Hf2Ni [I4/mcm]
functional: PBEsol
average volume per atom: 17.2 Å3/atom
experiment: volume = 17.95 Å³/atom (diffraction)

barium tin titanium oxide (Ba₃SnTi₂O₉) [P4/mmm, tetragonal], at 8 GPa
functional: rigid-ion Morse (force field)
average volume per atom: 12.7 Å3/atom

ordered SnS₀.₅Te₀.₅ [Cm, monoclinic]
functional: PBEsol
average volume per atom: 27.1 Å3/atom

In₄SSeTe₂ [Cm, monoclinic], -2.25% biaxial strain in the (100) plane
functional: PET-OMat-S (machine-learned potential)
average volume per atom: 30.4 Å3/atom

InGaN2 [P3m1]
functional: PBE
average volume per atom: 13.9 Å3/atom

scandium copper selenide (ScCu₃Se₃) [R-3, rhombohedral], -1.5% biaxial strain in the (0001) plane
functional: PET-OMAD-S (machine-learned potential)
average volume per atom: 17.4 Å3/atom

orthorhombic BCr
functional: r²SCAN
average volume per atom: 8.2 Å3/atom
experiment: volume = 8.55 Å³/atom (diffraction)

RuNiGe2 [P21]
functional: SevenNet-0 (machine-learned potential)
average volume per atom: 14.0 Å3/atom

VMoC2 [P4/mmm]
functional: MACE-MPA-0 (machine-learned potential)
average volume per atom: 9.8 Å3/atom

Cl₂Fe₃Na₂P₂ [C2/c, monoclinic]
functional: PET-OMat-S (machine-learned potential)
average volume per atom: 19.1 Å3/atom

potassium sodium cobalt oxide (KNa₇Co₂O₆) [C2/m, monoclinic]
functional: PBE+U
average volume per atom: 16.0 Å3/atom

vanadium silicide (VSi₂) [I4/mmm, tetragonal]
functional: PBEsol
average volume per atom: 12.5 Å3/atom
experiment: VSi2 (P6422): volume = 12.82 Å³/atom (diffraction)